Benchmark for orthoferrite YbFeO3 (Pnma)

Band gap: calculated: DFT-LDA 0.00 eV; PBE0 4.43 eV; BLYP 0.00 eV; revPBE 0.00 eV; PBE+D3 0.00 eV; GGA-PBEsol 0.00 eV; r²SCAN 0.16 eV; r2SCAN+U 0.50 eV; GGA-PBE 0.00 eV; revPBE+D3 0.00 eV; RPBE 0.00 eV; r2SCAN, corrected for spin-orbit coupling 0.20 eV; HSE 3.66 eV; r2SCAN+U, corrected for spin-orbit coupling 0.51 eV | expt.: 2.1 eV (optical gap, orthorhombic)
Net moment: calculated: GGA-PBEsol 0.694 μB/atom; DFT-LDA 0.402 μB/atom; PBE+D3 0.728 μB/atom; GGA-PBE 0.752 μB/atom; PBE+U 0.2 μB/atom; revPBE+D3 0.742 μB/atom; RPBE 0.104 μB/atom; r2SCAN+U 0 μB/atom | expt.: 0.009 μB (saturation moment per atom, orthoferrite, in a saturating field, weak ferromagnetic moment of canted antiferromagnet)
Volume: calculated: r2SCAN+D3 10.85 Å³/atom; DFT-LDA 9.6 Å³/atom; RPBE 11.51 Å³/atom; GGA-PBE 10.75 Å³/atom; r2SCAN+D4 10.87 Å³/atom; PBE+U 11.39 Å³/atom; GGA-PBEsol 10.23 Å³/atom; HSE 11.01 Å³/atom; r2SCAN+rVV10 10.84 Å³/atom; r²SCAN 10.94 Å³/atom; BLYP 11.55 Å³/atom; revPBE 11.36 Å³/atom; PBE0 11.01 Å³/atom; HSE06+D3 10.78 Å³/atom | expt.: 11.01 Å³/atom (diffraction)
Density: calculated: r2SCAN+U 8.33 g/cm³; r²SCAN 8.4 g/cm³ | expt.: 8.353 g/cm³ (single crystal, X-ray density, X-ray diffraction); 8.35 g/cm³ (orthorhombic)